Calculated properties

Formula  Space group  expt.  Theory  Result
rutile iron(II) fluoride  P42/mnm  FeF2 (amorphous): saturation moment per atom 1.3 μB (film, approximate; saturated at high field, below 21 K, magnetization)  PBE+U  magnetic moment 0.0 μB per atom
NaBaP  P63/mmc  NaBaP (P-62m): volume 28.37 Å³/atom (diffraction)  r²SCAN+rVV10  volume per atom 28 A^3/atom
CsMo3S3  P63/m  -  DFT-r2SCAN  crystal density 5.05 g/cm3; cohesive energy 4.75 eV per atom
cesium tetrathioantimonate (Cs3SbS4)  Cmc21  -  DFT-HSE06  calculated direct band gap 3.50 eV
Co2O5P  C2/c  -  r²SCAN+U  E_compound − E_competing phases 20 meV per atom
LiInGeO4  Imma  -  DFT-r2SCAN  magnetic moment 0.0 μB per atom
GaVTi4Te2  I4/mcm  -  DFT-r2SCAN  compression modulus 121 GPa
GdPtAs  P63/mmc  -  DFT-r2SCAN  volume per atom 21 A^3/atom
SrCs2Br4  Pbam  -  r²SCAN+rVV10  calculated E_gap 4.7 eV
SnZnCu2Se2S2  Fmm2  -  DFT-r2SCAN  magnetic moment 0.0 μB per atom
HfLi2N2  P42/nmc  -  DFT-r2SCAN  volume per atom 11 A^3/atom
RhFe5Si2  P-4m2  -  DFT-r2SCAN  volume per atom 12 A^3/atom
CoRbF4  P4/mmm  -  DFT-r2SCAN  max. atomic moment 3.01 μB; μ0M 0.00 T; energetic preference for ferromagnetism over the lowest-lying alternative ordering -175 meV per magnetic atom
WTaKO6  Ima2  -  DD-r²SCANH with spin-orbit coupling  calculated E_gap 5.7 eV
zinc bromide (ZnBr2)  P3121  ZnBr2 (I41/acd): volume 29.42 Å³/atom (diffraction)  r²SCAN+rVV10  volume per atom 29 A^3/atom
Li5ZnSnSb  R3m  -  r²SCAN+rVV10  magnetic moment 0.0 μB per atom
Be3Li2KP3  C2/m  -  DFT-r2SCAN  magnetic moment 0.0 μB per atom
Ru2KRbCs2O8  P-3m1  -  DFT-r2SCAN  formation enthalpy -1.5 eV per atom
Sn5Pb4Cs4  I4mm  -  DFT-r2SCAN  crystal density 5.34 g/cm3; E_compound − E_competing phases 3 meV per atom; cohesive energy 2.64 eV per atom
AgYSe2  P212121  -  r²SCAN+rVV10  formation enthalpy -1.4 eV per atom
C14 Fe2Sc  P63/mmc  net moment 0.773 μB/atom (at 4 K, from magnetisation isotherms, on a powder)  DFT-r2SCAN  max. atomic moment 2.49 μB; μ0M 0.91 T; absolute value of the spin polarization at EF 50 %; energetic preference for ferromagnetism over the lowest-lying alternative ordering 102 meV per magnetic atom
La2NiTiO6  P21/c  -  r²SCAN+U  current spin polarization along the optimal direction 0.0 %; largest altermagnetic band splitting 0.00 eV; average altermagnetic (AM) splitting of opposite-spin bands 0.000 eV; E(lowest non-altermagnetic order) − E(lowest altermagnetic order) -5.6 meV per magnetic atom
ZnCl2O8  R-3  -  DFT-HSE06  calculated direct band gap 7.29 eV
PtIrRh  P3m1  -  DFT-r2SCAN  magnetic moment 0.2 μB per atom